Computed values

NbSeS in #164 / revTPSS (remark: doubtful: it includes the strain energy of another functional's geometry) / formation energy -0.94 eV per atom
chalcopyrite-type ZnSnSb₂ / BLYP+D3 (remark: doubtful: the differences between the cells may be largely numerical noise or rounding; without LO-TO splitting) / highest zone-center phonon 192 cm⁻¹
RuCo₃NiSi₁₀ in #44, (001) biaxial strain, ε = +2% / DFT-PBEsol / volume 13.2 Å³ per atom
half-Heusler TiPdSn in #216 / PET-MAD-S 1.6 (machine-learned potential) / shear modulus (Hill average) 51.91 GPa / Young's modulus (Hill average) 136.0 GPa / elastic constant C11 175.5 GPa / elastic constant C12 91.37 GPa / elastic constant C44 59.75 GPa / Poisson's ratio (Hill average) 0.310
cubic ZnS, (001) biaxial strain, ε = -1% / Stillinger-Weber (force field) / volume 19.6 Å³ per atom; vs measured: unstrained ZnS (F-43m): volume 20.51 Å³/atom (diffraction)
ordered W₀.₇₅Mo₀.₂₅Se₂ in #25 / vdW-DF-cx / calculated smallest direct gap 1.110 eV
Co2Si in P63/mmc / DFT-r2SCAN / calculated band gap 0.00 eV; vs measured: Co2Si (Pnma): band gap 0 eV (metallic, no gap)
Sr2Ti2Sb2OF2 in I4/mmm, +1% biaxial strain in the (001) plane / RPBE / volume 21.1 Å³ per atom
ordered Hf₀.₂₅Ti₀.₇₅O₂ in #8, at a pressure of 5 GPa / RPBE / calculated smallest direct gap 2.503 eV
In₂AlP₂Sb in #119 / PET-MAD-S 1.6 (machine-learned potential) / formation energy -0.37 eV per atom
WCrN in #129, uniaxial strain ε = +1% along [110] / rSCAN / density of states within about 0.2 eV of the Fermi level 0.447 states/eV per atom
ZrNiSi₂ in #31, (010) biaxial strain, ε = -1% / DFT-PBEsol / density of states within about 0.2 eV of the Fermi level 0.289 states/eV per atom / energy relative to the unstrained cell 2.332 meV/atom / mean in-plane stress, positive in tension -2.660 GPa
Cd2FeClBr5 in P3m1 / PBE+rVV10L / magnetic moment 0.44 μB per atom
wurtzite AlAs in P63mc, -2.4% uniaxial strain along [11-20] / GW (G0W0@PBE) / calculated band gap 2.10 eV; vs measured: unstrained AlAs (F-43m): band gap 2.17 eV (300 K, indirect)
Au, (001) biaxial strain, ε = +1.6% / EAM (force field) / volume 16.9 Å³ per atom; vs measured: unstrained Au (Fm-3m): volume 16.88 Å³/atom (293 K, diffraction)
ordered PbS₀.₈₇₅Se₀.₁₂₅ in #10, +1.5% (001) biaxial strain, out-of-plane dimension fixed / DFT-HSE06 / calculated smallest direct gap 0.946 eV